DFT results

[DFT (LDA)] MgGa [P6̄m2, hexagonal], Si on the Ga site, 1/18 substitution (remark: doubtful): electronic density of states near the Fermi level (within about 0.4 eV) = 0.341 states/eV per atom
[DFT-PBEsol] perovskite YTiO₃ [Pnma, orthorhombic]: electronic density of states near the Fermi level (within about 0.4 eV) = 0.390 states/eV per atom, spin polarization around the Fermi energy = 64.10 %, largest on-site spin moment = 0.660 μB [experimental value: ordered moment 0.753 μB (for Ti, the component along the 7.6 Å axis, at 2 K, by neutron diffraction, on a powder)]
[HSE12s] PdNi₇ [Fm3̄m, cubic], neutral missing Ni atom (next to 12 Ni), simulation box of 32 atoms (remark: doubtful: the run may have ended in a false, metastable or unconverged electronic or spin state): electronic density of states near the Fermi level (within about 0.4 eV) = 0.292 states/eV per atom, spin polarization around the Fermi energy = -32.12 %, total spin moment per cell = 30.27 μB, largest on-site spin moment = 1.233 μB
[DFT-r2SCAN] Mn₂FeAl [F4̄3m, cubic]: electronic density of states near the Fermi level (within about 0.4 eV) = 0.919 states/eV per atom, spin polarization around the Fermi energy = -55.94 %
[DFT-PBEsol] Fe₄Co₂PtNi [P4/mmm, tetragonal], neutral interstitial H atom, simulation box of 32 atoms: electronic density of states near the Fermi level (within about 0.4 eV) = 1.133 states/eV per atom, spin polarization around the Fermi energy = -24.17 %, total spin moment per cell = 56.93 μB, largest on-site spin moment = 2.633 μB
[DFT-r2SCAN] rhombohedral Mn₅Al₈, Co on the Mn site (next to 6 Al and 6 Mn), 1/10 substitution: electronic density of states near the Fermi level (within about 0.4 eV) = 0.492 states/eV per atom, spin polarization around the Fermi energy = -25.77 %, total spin moment per cell = 26.4 μB, largest on-site spin moment = 3.396 μB
[r2SCAN+SOC] Sc₄PdGa₃ [Pmm2, orthorhombic]: electronic density of states near the Fermi level (within about 0.4 eV) = 0.694 states/eV per atom
[DFT-r2SCAN] Li2AuGe [F-43m], neutral Li-on-Au antisite, 32-atom cell: electronic density of states near the Fermi level (within about 0.4 eV) = 0.248 states/eV per atom
[DFT-HSE06] Ca₂LaAl₉ [R3̄m, rhombohedral], Hf on the Ca site, 1/8 substitution: electronic density of states near the Fermi level (within about 0.4 eV) = 0.367 states/eV per atom
[DFT-PBEsol] ordered Fe₃Ge₀.₅Si₀.₅ [P4/mmm, tetragonal], neutral Fe on the Ge site, simulation box of 32 atoms: electronic density of states near the Fermi level (within about 0.4 eV) = 0.936 states/eV per atom, spin polarization around the Fermi energy = -32.57 %, total spin moment per cell = 53.63 μB, largest on-site spin moment = 2.438 μB
[DFT (LDA)] FeCo₂S₄ [I4₁/amd, tetragonal], neutral missing Co atom, simulation box of 28 atoms: electronic density of states near the Fermi level (within about 0.4 eV) = 0.689 states/eV per atom
[DFT (LDA)] Zr₃VS₈ [R3̄m, rhombohedral]: electronic density of states near the Fermi level (within about 0.4 eV) = 0.351 states/eV per atom, spin polarization around the Fermi energy = 73.78 %, largest on-site spin moment = 1.154 μB